Calculated properties

## AuPd<sub>8</sub> (space group I4/mmm)
r2SCAN meta-GGA results
lattice constant a: 8.338 Å
lattice constant c: 3.938 Å
density: 12.72 g/cm³
mean distance to the nearest neighbour: 2.762 Å
shortest distance between two atoms: 2.755 Å

## Ag<sub>2</sub>GeSiTe<sub>4</sub> (space group Fmm2), In<sub>Ge</sub>, substitution level 1/4
r2SCAN meta-GGA results
lattice constant a: 8.401 Å
lattice constant b: 9.815 Å
lattice constant c: 12.07 Å
mean distance from the doped site to its 4 nearest neighbours: 2.962 Å
change in volume per atom: 1.052 %

## Ba<sub>3</sub>I<sub>2</sub>Si (space group Fddd)
HSE06 hybrid DFT results
lattice constant a: 10.16 Å
lattice constant b: 14.20 Å
lattice constant c: 29.77 Å
density: 4.292 g/cm³
mean distance to the nearest neighbour: 3.373 Å
shortest distance between two atoms: 3.254 Å
experiment: a = 10.057, b = 14.064, c = 29.526 Å (single crystal, single-crystal X-ray diffraction, on the paper's own axes)

## Ba<sub>2</sub>GaSn<sub>6</sub> (space group Fm-3m)
r2SCAN meta-GGA results
lattice constant a: 10.39 Å
density: 6.260 g/cm³
mean distance to the nearest neighbour: 3.142 Å
shortest distance between two atoms: 2.984 Å

## MoO<sub>8</sub>SiY<sub>2</sub> (space group C2)
r2SCAN meta-GGA results
lattice constant a: 7.121 Å
lattice constant b: 11.00 Å
lattice constant c: 5.036 Å

## dicalcium germanate (space group Fddd), Ga<sub>Ge</sub>, substitution level 1/6
r2SCAN meta-GGA results
lattice constant a: 6.304 Å
lattice constant b: 10.18 Å
lattice constant c: 12.21 Å
mean distance from the doped site to its 4 nearest neighbours: 1.837 Å
change in volume per atom: 0.391 %

## Hg<sub>2</sub>S<sub>6</sub>TeZn<sub>5</sub> (space group R3m), Bi<sub>S</sub> (site 2 of 6), substitution level 1/18
r2SCAN meta-GGA results
lattice constant a: 3.966 Å
lattice constant c: 70.26 Å
mean distance from the doped site to its 4 nearest neighbours: 2.810 Å
change in volume per atom: 1.206 %

## BiBr<sub>6</sub>InRb<sub>2</sub> (space group R3), Ba<sub>Rb</sub> (site 1 of 2), substitution level 1/6
r2SCAN meta-GGA results
lattice constant a: 8.133 Å
lattice constant c: 21.30 Å
mean distance from the doped site to its 6 nearest neighbours: 3.271 Å
change in volume per atom: 1.157 %